Calculated properties

r2SCAN+D3(BJ) gives BaSe [#194] (at 0.5 GPa, started as P63/mmc) an atomic volume of 35.7 Å³ per atom. Experiment gives BaSe (Fm-3m) at ambient pressure a volume of 35.94 Å³/atom (diffraction).

DFT-PBE gives Sn2CdZnO6 [#8] an atomic volume of 14.1 Å³ per atom.

DFT (LDA) predicts that NbTeF2 [#123] has an atomic volume of 21.1 Å³ per atom.

DFT-PBEsol gives ordered W0.6Mo0.4 [#69] (-3.6% biaxial strain in the (100) plane) an atomic volume of 14.9 Å³ per atom.